Computed values

Crystal, Symmetry, Case, Theory, Remark, Result, measured
Al3Cu2, "P-3m1, trigonal", -, PBEsol, not checked against measurements, electron-phonon coupling constant λ 0.243; transport electron-phonon coupling constant λ_tr along a 0.252; transport electron-phonon coupling constant λ_tr along c 0.256; Allen-Dynes logarithmic average phonon frequency 19.9 meV, -
B2 nickel monoaluminide, -, -, PBEsol, not checked against measurements, electron-phonon coupling constant λ 0.267; transport e-ph coupling strength λ_tr 0.310; Allen-Dynes logarithmic average phonon frequency 19.7 meV, -
B2 LuPd, -, -, PBEsol, not checked against measurements; the phonons aren't converged, electron-phonon coupling constant λ 0.286; transport e-ph coupling strength λ_tr 0.346; Allen-Dynes logarithmic average phonon frequency 9.22 meV, -
Cr3Si-type trimolybdenum silicide, -, -, r²SCAN, not checked against measurements, electron-phonon coupling constant λ 0.434; transport e-ph coupling strength λ_tr 0.416; Allen-Dynes logarithmic average phonon frequency 25.1 meV, -
RhZn, Pm-3m, -, r²SCAN, not checked against measurements, electron-phonon coupling constant λ 0.205; transport e-ph coupling strength λ_tr 0.214; Allen-Dynes logarithmic average phonon frequency 14.3 meV, -
AuGa2, "Fm-3m, cubic", -, PBEsol, not checked against measurements, electron-phonon coupling constant λ 0.521; transport e-ph coupling strength λ_tr 0.479; Allen-Dynes logarithmic average phonon frequency 8.91 meV, "electron–phonon coupling constant = 0.442 (fluorite, single crystal, by McMillan's formula, from measured Tc, assuming mu* = 0.1)"
CPbTi2 MAX phase, -, -, r²SCAN, not checked against measurements, electron-phonon coupling constant λ 0.355; transport electron-phonon coupling constant λ_tr along a 0.393; transport electron-phonon coupling constant λ_tr along c 0.406; Allen-Dynes logarithmic average phonon frequency 26.0 meV, -
Pt2Mo-type VNi2, Immm, -, PBEsol, not checked against measurements, electron-phonon coupling constant λ 0.367; transport electron-phonon coupling constant λ_tr along a 0.472; b-axis transport EPC constant 0.358; transport electron-phonon coupling constant λ_tr along c 0.412; Allen-Dynes logarithmic average phonon frequency 23.0 meV, -
InRuSc2, "P4/mmm, tetragonal", -, PBEsol, not checked against measurements, electron-phonon coupling constant λ 0.211; transport electron-phonon coupling constant λ_tr along a 0.226; transport electron-phonon coupling constant λ_tr along c 0.230; Allen-Dynes logarithmic average phonon frequency 15.9 meV, -
D023 Al3Zr, I4/mmm, D023 structure, r²SCAN, not checked against measurements, electron-phonon coupling constant λ 0.184; transport electron-phonon coupling constant λ_tr along a 0.196; transport electron-phonon coupling constant λ_tr along c 0.203; Allen-Dynes logarithmic average phonon frequency 26.5 meV, -
LuPd2Si2, "I4/mmm, tetragonal", -, RPBE, not checked against measurements, electron-phonon coupling constant λ 0.413; transport electron-phonon coupling constant λ_tr along a 0.466; transport electron-phonon coupling constant λ_tr along c 0.410; Allen-Dynes logarithmic average phonon frequency 14.2 meV, -
In, I4/mmm, -, RPBE, not checked against measurements, electron-phonon coupling constant λ 1.11; transport electron-phonon coupling constant λ_tr along a 0.885; transport electron-phonon coupling constant λ_tr along c 0.895; Allen-Dynes logarithmic average phonon frequency 4.91 meV, electron–phonon coupling constant = 0.805 (inversion of superconducting tunnelling spectra)
Heusler CuRh2Sn, -, -, PBEsol, not checked against measurements, electron-phonon coupling constant λ 0.0983; transport e-ph coupling strength λ_tr 0.107; Allen-Dynes logarithmic average phonon frequency 12.9 meV, -
CaPt5, "P6/mmm, hexagonal", -, r²SCAN + SOC, not checked against measurements, electron-phonon coupling constant λ 0.376; transport electron-phonon coupling constant λ_tr along a 0.423; transport electron-phonon coupling constant λ_tr along c 0.382; Allen-Dynes logarithmic average phonon frequency 8.64 meV, -
Al3Ir, "P63/mmc, hexagonal", -, r²SCAN + SOC, not checked against measurements; the lattice has imaginary phonons at 295 K in one or more functionals, electron-phonon coupling constant λ 0.645; transport electron-phonon coupling constant λ_tr along a 0.333; transport electron-phonon coupling constant λ_tr along c 0.525; Allen-Dynes logarithmic average phonon frequency 12.2 meV, -
Pd5Sr, "P6/mmm, hexagonal", -, r²SCAN + SOC, not checked against measurements, electron-phonon coupling constant λ 0.374; transport electron-phonon coupling constant λ_tr along a 0.373; transport electron-phonon coupling constant λ_tr along c 0.436; Allen-Dynes logarithmic average phonon frequency 10.6 meV, -
IrZr, "Cmcm, orthorhombic", -, r²SCAN + SOC, not checked against measurements, electron-phonon coupling constant λ 0.211; transport electron-phonon coupling constant λ_tr along a 0.234; b-axis transport EPC constant 0.240; transport electron-phonon coupling constant λ_tr along c 0.213; Allen-Dynes logarithmic average phonon frequency 12.1 meV, -
Ca2GePd3, "R-3m, rhombohedral", -, PBEsol, not checked against measurements, electron-phonon coupling constant λ 0.193; transport electron-phonon coupling constant λ_tr along a 0.188; transport electron-phonon coupling constant λ_tr along c 0.208; Allen-Dynes logarithmic average phonon frequency 13.9 meV, -
Au3Cd, "Pm-3m, cubic", -, RPBE, not checked against measurements, electron-phonon coupling constant λ 0.396; transport e-ph coupling strength λ_tr 0.432; Allen-Dynes logarithmic average phonon frequency 6.50 meV, -
α-molybdenum disilicide, "I4/mmm, tetragonal", -, PBEsol, not checked against measurements, electron-phonon coupling constant λ 0.0965; transport electron-phonon coupling constant λ_tr along a 0.0900; transport electron-phonon coupling constant λ_tr along c 0.0935; Allen-Dynes logarithmic average phonon frequency 30.4 meV, -
LaOs2Si2, I4/mmm, -, r²SCAN, not checked against measurements, electron-phonon coupling constant λ 0.262; transport electron-phonon coupling constant λ_tr along a 0.284; transport electron-phonon coupling constant λ_tr along c 0.295; Allen-Dynes logarithmic average phonon frequency 17.3 meV, -
Ti5Si3, P63/mcm, -, PBEsol, not checked against measurements, electron-phonon coupling constant λ 0.237; transport electron-phonon coupling constant λ_tr along a 0.258; transport electron-phonon coupling constant λ_tr along c 0.249; Allen-Dynes logarithmic average phonon frequency 24.1 meV, -
L21 AgAuZn2, -, -, RPBE, not checked against measurements, electron-phonon coupling constant λ 0.538; transport e-ph coupling strength λ_tr 0.580; Allen-Dynes logarithmic average phonon frequency 6.50 meV, -
Al3Ru2, "I4/mmm, tetragonal", -, RPBE, not checked against measurements, electron-phonon coupling constant λ 0.171; transport electron-phonon coupling constant λ_tr along a 0.159; transport electron-phonon coupling constant λ_tr along c 0.193; Allen-Dynes logarithmic average phonon frequency 22.8 meV, -
4H-silver, -, -, r²SCAN + SOC, not checked against measurements, electron-phonon coupling constant λ 0.150; transport electron-phonon coupling constant λ_tr along a 0.142; transport electron-phonon coupling constant λ_tr along c 0.138; Allen-Dynes logarithmic average phonon frequency 11.8 meV, "Ag (Fm-3m): electron–phonon coupling constant = 0.1 (empirical, from tunnelling, Tc and specific heat)"
Au3In, Pmmn, with the a axis shorter than b, PBEsol, not checked against measurements, electron-phonon coupling constant λ 0.472; transport electron-phonon coupling constant λ_tr along a 0.492; b-axis transport EPC constant 0.541; transport electron-phonon coupling constant λ_tr along c 0.492; Allen-Dynes logarithmic average phonon frequency 6.62 meV, -
Pt8Ti, "I4/mmm, tetragonal", -, PBEsol, not checked against measurements, electron-phonon coupling constant λ 0.319; transport electron-phonon coupling constant λ_tr along a 0.335; transport electron-phonon coupling constant λ_tr along c 0.342; Allen-Dynes logarithmic average phonon frequency 13.2 meV, -
D019 Ir3Mo, -, -, r²SCAN + SOC, not checked against measurements, electron-phonon coupling constant λ 0.400; transport electron-phonon coupling constant λ_tr along a 0.404; transport electron-phonon coupling constant λ_tr along c 0.422; Allen-Dynes logarithmic average phonon frequency 18.8 meV, -
rock-salt SnP, Fm-3m, -, r²SCAN + SOC, not checked against measurements, electron-phonon coupling constant λ 0.573; transport e-ph coupling strength λ_tr 0.664; Allen-Dynes logarithmic average phonon frequency 19.3 meV, -
ε-NiIn, P6/mmm, -, PBEsol, not checked against measurements, electron-phonon coupling constant λ 0.177; transport electron-phonon coupling constant λ_tr along a 0.192; transport electron-phonon coupling constant λ_tr along c 0.182; Allen-Dynes logarithmic average phonon frequency 15.2 meV, -
alpha-tungsten disilicide, -, -, PBEsol, not checked against measurements, electron-phonon coupling constant λ 0.0923; transport electron-phonon coupling constant λ_tr along a 0.0888; transport electron-phonon coupling constant λ_tr along c 0.0783; Allen-Dynes logarithmic average phonon frequency 24.9 meV, -
CuNi2Ti, "Pmmn, orthorhombic", with the a axis shorter than b, RPBE, not checked against measurements, electron-phonon coupling constant λ 0.227; transport electron-phonon coupling constant λ_tr along a 0.216; b-axis transport EPC constant 0.223; transport electron-phonon coupling constant λ_tr along c 0.242; Allen-Dynes logarithmic average phonon frequency 19.6 meV, -